r²SCAN predicts that Ba2NiOsO6 (Fm-3m) has a volume of 13.0 Å³ per atom. As measured, Ba2NiOsO6 (P-3m1) has a volume of 13.36 Å³/atom (diffraction).
r²SCAN+U predicts that CoMnFeO4 (No. 91) has a volume of 10.6 Å³ per atom.
r²SCAN predicts that VSi2 (No. 70) has a volume of 12.5 Å³ per atom. When VSi2 (P6422) is measured, the volume is 12.82 Å³/atom (diffraction).
r²SCAN predicts that WOsPt (Pnma) has a volume of 14.9 Å³ per atom.
r²SCAN+U predicts that Mn2F7 (No. 4) has a volume of 11.7 Å³ per atom.
r²SCAN predicts that Li5Mg2B3N6 (No. 156) has a volume of 10.5 Å³ per atom.
r²SCAN+rVV10 gives Rb4RaAs2 (No. 62) a volume of 41.0 Å³ per atom.
r²SCAN predicts that Mg7Sn2S11 (Immm) has a volume of 20.6 Å³ per atom.
r²SCAN gives Sr3Cu5O10 (No. 2) a volume of 13.8 Å³ per atom.
r²SCAN predicts that RbAgI2 (No. 63) has a volume of 41.6 Å³ per atom.
PBE predicts that Zr5Bi3 (No. 15) has a volume of 24.0 Å³ per atom.
HSE06 gives LiPO3 (No. 60) a volume of 11.3 Å³ per atom. Experimentally, LiPO3 (P21/c) has a volume of 11.91 Å³/atom (diffraction).
PBE gives Nb5Ir3 (No. 193) a volume of 17.4 Å³ per atom.
PBE gives K2TiP2 (No. 72) a volume of 29.8 Å³ per atom.
r²SCAN gives MnCoAs (P63/mmc) a volume of 13.3 Å³ per atom.
r²SCAN+rVV10 predicts that Cs2Tl5Br7 (R-3m) has a volume of 33.2 Å³ per atom.
r²SCAN predicts that KHgZn (No. 62) has a volume of 27.3 Å³ per atom.
r²SCAN predicts that YCoSi3 (No. 107) has a volume of 15.5 Å³ per atom.
r²SCAN gives CeBeB5 (No. 139) a volume of 10.8 Å³ per atom.
r²SCAN+rVV10 gives HBr2 (No. 14) a volume of 24.9 Å³ per atom.
PBE gives Sr(OCN)2 (No. 43) a volume of 15.4 Å³ per atom.
r²SCAN gives FeCo3AlSi (No. 156) a volume of 11.0 Å³ per atom.
PBE gives Tl2TeBr6 (No. 128) a volume of 36.2 Å³ per atom. In the lab, it shows a volume of 33.10 Å³/atom (diffraction).
r²SCAN gives Rb2KYF6 (No. 225) a volume of 20.2 Å³ per atom.